Computed values

Crystal  Symmetry  Case  Theory  Atomic volume [Å3/atom]  experimental value
TiSn₅N₈  F4̄3m  -  PET-OMAD-S (machine-learned potential)  12.8  -
RuCoNi2Si8  P4mm  -4.5% biaxial strain in the (100) plane  PBEsol  12.7  -
InGaAs2  P1  -  PET-OMAD-S (machine-learned potential)  25.4  -
Ba₂TiPbO₆  Amm2  uniaxially strained by -3% along [100]  MACE-MPA-0+D3(BJ) (machine-learned potential)  14.8  -
Sr₄RhSbO₈  C2/m  -  PBEsol  14.1  -
ordered Cd₀.₅Zn₀.₅Te  R3m  -  PET-MAD-S 1.6 (machine-learned potential)  31.8  -
Fe5Ni3  C2  -1.5% uniaxial strain along [010]  PET-OMat-S (machine-learned potential)  11.3  -
InGa3Al2P6  Pm  +1.5% uniaxial strain along [010]  SevenNet-l3i5 (machine-learned potential)  21.8  -
In₂O₃  Fdd2  -  MACE-MPA-0 (machine-learned potential)  12.7  In2O3 (R-3c): volume 12.61 Å³/atom (diffraction)
ordered CdSe₀.₂₅Te₀.₇₅  R3m  -  Stillinger-Weber (force field)  32.3  -
SiGe₂N₄  P2₁/m  -  r2SCAN  11.7  -
NaKClI  R3m  at 2 GPa  PET-OMAD-S (machine-learned potential)  28.7  -